Calculated properties

With PET-OMat-S (machine-learned potential), we obtain for Mg₇ZnSeTe₇ [Pmm2, #25] a cell volume per atom of 32.9 Å³/atom.
Calculations on CoPt3Cu5 [Fmm2] with EAM (force field) yield a cell volume per atom of 12.1 Å³/atom.
Calculations on BaSF [C2/m, #12] with DFT-r2SCAN yield a cell volume per atom of 22.8 Å³/atom. Experiment gives it a volume of 22.68 Å³/atom (293 K, diffraction).
With DFT-PBEsol, we obtain for Ruddlesden-Popper Ba₂ZrO₄ [I4/mmm, #139] a cell volume per atom of 16.6 Å³/atom. When it is measured, the volume is 17.16 Å³/atom (diffraction).
With DFT-r2SCAN, we obtain for intermetallic Fe₅IrCo₈ [Amm2, #38] a cell volume per atom of 11.5 Å³/atom.
Calculations on CaBiTeSeBr [C2/m, #12] with DFT-PBEsol yield a cell volume per atom of 32.5 Å³/atom.
Calculations on hafnium titanium chromium silicide (HfTiCrSi₂) [Cmmm, #65] with SevenNet-0 (machine-learned potential) (remark: doubtful: it relaxed to a cell whose proportions differ from the given one's by over 8%) yield a cell volume per atom of 15.2 Å³/atom.
Calculations on Mn2Co3CuNi2 [Fmmm] with PET-OMat-S (machine-learned potential) yield a cell volume per atom of 11.4 Å³/atom.
With DFT-PBEsol, we obtain for intermetallic Y₅Au₄Al [P4/mmm, #123] a cell volume per atom of 22.5 Å³/atom.
Calculations on strontium nickel germanide (SrNi₂Ge₂) [I4/mmm, #139] with DFT-r2SCAN yield a cell volume per atom of 17.8 Å³/atom.
Calculations on intermetallic Hf₃Fe₄In [C2/m, #12] with DFT-r2SCAN yield a cell volume per atom of 15.0 Å³/atom.
With MACE-MPA-0 (machine-learned potential), we obtain for intermetallic MnCo₂Zn [Fm3̄m, #225] a cell volume per atom of 11.9 Å³/atom.